Q: What does r2SCAN give for NiSiP2 (P-4m2, no. 115) (+1% biaxial strain in the (001) plane, other dimensions held)?
A: The density of states within about 0.2 eV of the Fermi energy is 0.412 states/eV per atom, the average v_F is 5.044 10⁵ m/s, the strain-induced change in total energy is 2.377 meV/atom and the average of the two in-plane principal stresses (tension taken as positive) is 2.272 GPa.

Task: estimate the r2SCAN result for Ca2Ag (I4/mmm, no. 139).
Answer: ρ 3.369 g/cc, nearest-neighbor distance averaged over all atoms 3.193 Å, a-axis lattice constant 3.725 Å, c 13.35 Å and closest interatomic contact involving silver 3.193 Å

Q: What does PET-OMat-S (machine-learned potential) give for PdHgIn4 (P4/mmm, no. 123)?
A: The min. optical phonon freq. at Γ (imag. as negative) is 42.81 1/cm.

Q: What does r²SCAN+D3(BJ) give for TaW3S7Se (P3m1)?
A: The volume is 18.6 Å³ per atom.

In the lab, C14H10 (P21) at ambient pressure shows a volume of 10.09 Å³/atom (diffraction).
Q: What does HSE06+D3 give for phenanthrene (C14H10) (at 3 GPa)?
A: The volume is 8.2 Å³ per atom.

Q: What does r2SCAN give for PbHgSSe (R-3m, no. 166)?
A: The volume is 25.0 Å³ per atom.

Task: estimate the PBEsol result for Hg2PbBi5 (Cm, no. 8) (+2.4% biaxial strain in the (010) plane).
Answer: calculated band gap 0.00 eV

Task: estimate the r2SCAN result for Mn2NiIn3 (P4/mmm) (+2% biaxial strain in the (110) plane).
Answer: density of states within about 0.2 eV of the Fermi energy 0.518 states/eV per atom, spin polarization near E_F -38.43 % and highest spin moment of any atom 3.601 μ_B

Q: What does vdW-DF-C09 give for Ta4CoNi3Si4 (Pmm2, no. 25) (remark: doubtful: it includes the strain energy of another functional's geometry)?
A: The ΔH_f is -0.26 eV/atom.

Task: estimate the SevenNet-0 (machine-learned potential) result for YInTeSe (R3m, no. 160).
Answer: volume 31.5 Å³ per atom

Task: estimate the r²SCAN+D3(BJ) result for rhombohedral arsenic(III) telluride (+2.4% uniaxial strain along [0001], other dimensions held).
Answer: strain-induced change in total energy 1.509 meV/atom and stress along the uniaxial loading direction (positive for tension) 0.718 GPa

As measured, InCuS2 (roquesite, I-42d) has a hole mass of 1.3 m_e (Hall effect).
Task: estimate the mBEEF result for InCuS2 (R-3m, no. 166) (remark: doubtful).
Answer: m_h* (harmonic average over directions) 0.820 m₀

Task: estimate the rVV10 result for Pd2Te3 (R-3m, no. 166).
Answer: elastic stiffness coefficient c33 73.36 GPa, elastic stiffness coefficient c44 31.80 GPa, ν_VRH 0.352, speed of sound (longitudinal, polycrystalline) 3.401 km/s, S-wave velocity of the polycrystalline material 1.624 km/s and θ_D from elastic constants 186.5 K

Q: What does PBEsol give for Ba2BiI (P4/mmm) (remark: without LO-TO splitting)?
A: The ω_max(Γ) is 108 1/cm.

Q: What does r2SCAN give for CsRbNiF5 (Imm2)?
A: The volume is 20.1 Å³ per atom.

As measured, unstrained NbSe2 (2H, P63/mmc) has a band gap of 0 eV (a metal, no gap).
Task: estimate the N12-SX result for 1T-niobium(IV) selenide (+2.4% uniaxial strain along [11-20]).
Answer: calculated band gap 0.00 eV

Experimentally, Rh2CoSb (I4/mmm) has an ordered moment of 2.24 μB (tetragonal D022 Heusler, single crystal, for Co, 10 K, single-crystal neutron diffraction).
Q: What does r2SCAN give for tetragonal Rh2CoSb?
A: The density of states within about 0.2 eV of the Fermi energy is 0.308 states/eV per atom, the average v_F is 6.403 10⁵ m/s, the spin polarization near E_F is 5.18 %, the highest spin moment of any atom is 1.972 μ_B and the orbital moment of the most magnetic element is 0.077 μ_B.

Task: estimate the r2SCAN result for MgHg2ZnTe4 (Pmm2).
Answer: m_e* 0.07 m₀

Task: estimate the r2SCAN result for In5AlP5Sb (Pmm2, no. 25).
Answer: ΔH_f -0.37 eV/atom

Task: estimate the r2SCAN result for TbMnSb2 (P4/nmm, no. 129).
Answer: volume 24.7 Å³ per atom

Task: estimate the HSE06 result for Mg4CrSTe4 (I-4).
Answer: highest spin moment of any atom 3.727 μ_B

Q: What does HSE06 give for FeAu (R-3m, no. 166) (remark: doubtful: it includes the strain energy of another functional's geometry)?
A: The total energy with respect to the P4/mmm structure is 139.4 meV/atom.

Q: What does HISS give for NbZrSTe3 (P3m1, no. 156)?
A: The calculated band gap is 0.00 eV.

Task: estimate the Stillinger-Weber (force field) result for HgZn4S5 (I-4, no. 82).
Answer: bulk modulus 82 GPa